First-principles data

SbAsTa2O8 (P1)
functional: PBEsol
volume: 13.0 Å3/atom

cuprite-type Ag<sub>2</sub>O, (001) biaxial strain, ε = -2.4%
functional: PBE
volume: 18.5 Å3/atom
lab value: unstrained Ag2O (Pn-3m): volume 17.98 Å³/atom (diffraction)

NaBiTi<sub>2</sub>O<sub>6</sub> (R3, #146), uniaxial strain ε = -0.8% along [0001]
functional: PET-MAD-S 1.6 (machine-learned potential)
volume: 11.7 Å3/atom

B1 AgBr
functional: PET-MAD-S 1.6 (machine-learned potential)
volume: 24.3 Å3/atom
lab value: volume 24.07 Å³/atom (diffraction)

Pb2ZrTiO6 (P4mm), +1% uniaxial strain along [110]
functional: PBEsol
volume: 13.5 Å3/atom

cubic SrHfO3 (Pm-3m)
functional: LDA
volume: 13.4 Å3/atom

V<sub>6</sub>AgO<sub>15</sub> (Cm, #8)
functional: PBE+U
volume: 12.6 Å3/atom

antifluorite Li<sub>2</sub>O, (111) biaxial strain, ε = +2%
functional: PBE+D3(BJ)
volume: 8.0 Å3/atom
lab value: unstrained Li2O (Fm-3m): volume 8.23 Å³/atom (diffraction)

Co<sub>2</sub>GeS<sub>2</sub>Se (P2<sub>1</sub>, #4)
functional: PBEsol
volume: 14.0 Å3/atom

MoN (P6<sub>3</sub>/mmc, #194)
functional: LDA
volume: 9.7 Å3/atom
lab value: MoN (P63mc): volume 10.01 Å³/atom (diffraction)

CdCu<sub>3</sub>S<sub>2</sub>Se<sub>2</sub> (P3m1, #156)
functional: PBEsol
volume: 20.1 Å3/atom

Ti<sub>2</sub>Sn<sub>3</sub>O<sub>10</sub> (Cmmm, #65)
functional: PBE
volume: 11.8 Å3/atom

CsNaH<sub>2</sub>O<sub>2</sub> (Pm, #6)
functional: PBEsol
volume: 18.0 Å3/atom

HfZr<sub>3</sub>S<sub>8</sub> (Amm2, #38)
functional: MACE-MPA-0+D3(BJ) (machine-learned potential)
volume: 20.2 Å3/atom

L12 Fe<sub>3</sub>Pt (Pm-3m, #221), (001) biaxial strain, ε = -2.4%
functional: MACE-MPA-0 (machine-learned potential)
volume: 12.9 Å3/atom
lab value: unstrained Fe3Pt (Pm-3m): volume 14.49 Å³/atom (diffraction)

GaCu2Zn (P4/mmm)
functional: optB86b-vdW
volume: 13.1 Å3/atom

PbGa<sub>2</sub>O<sub>4</sub> (Cc, #9)
functional: PBE
volume: 15.9 Å3/atom
lab value: PbGa2O4 (P1): volume 15.07 Å³/atom (diffraction)

InAlSb2 (P3m1)
functional: PBEsol
volume: 31.8 Å3/atom

L10 FePt (P4/mmm, #123), at 1.5 GPa
functional: PBEsol
volume: 13.3 Å3/atom
lab value: FePt (P4/mmm) at ambient pressure: volume 13.80 Å³/atom (diffraction)

Sc<sub>4</sub>In<sub>2</sub>AlN<sub>7</sub> (R3m, #160), uniaxial strain ε = -0.75% along [0001]
functional: PBE
volume: 11.5 Å3/atom

AgV6O15F (Amm2)
functional: PBE+U
volume: 11.6 Å3/atom

HfNbTi<sub>2</sub>O<sub>8</sub> (Pmmm, #47)
functional: MACE-MPA-0 (machine-learned potential)
volume: 11.7 Å3/atom

Bi<sub>3</sub>TiAl<sub>2</sub>O<sub>9</sub> (P4/mmm, #123), at 8 GPa
functional: LDA
volume: 10.6 Å3/atom

zinc-blende SiGe
functional: GFN1-xTB (tight binding)
volume: 23.1 Å3/atom

TaTi<sub>3</sub>Si<sub>4</sub> (Pmmm, #47)
functional: optB86b-vdW
volume: 14.8 Å3/atom

DyFe4Ge2 (P42/mnm, tetragonal)
functional: PBE
volume: 14.2 Å3/atom

GeSi<sub>5</sub> (I-4m2, #119)
functional: r2SCAN
volume: 20.5 Å3/atom

hexagonal Ge<sub>2</sub>Sb<sub>2</sub>Te<sub>5</sub>, uniaxial strain ε = -1% along [11-20]
functional: optB88-vdW
volume: 31.7 Å3/atom

TaWS2Se2 (P3m1), -0.5% biaxial strain in the (0001) plane
functional: r2SCAN+D3(BJ)
volume: 19.8 Å3/atom

SnSi<sub>7</sub> (P3m1, #156), (0001) biaxial strain, ε = -1%
functional: PET-MAD-S 1.6 (machine-learned potential)
volume: 21.5 Å3/atom

SnSiGe<sub>2</sub> (R3m, #160)
functional: GFN1-xTB (tight binding)
volume: 25.3 Å3/atom

RuCu (Cmmm, #65)
functional: PET-OMat-S (machine-learned potential)
volume: 13.3 Å3/atom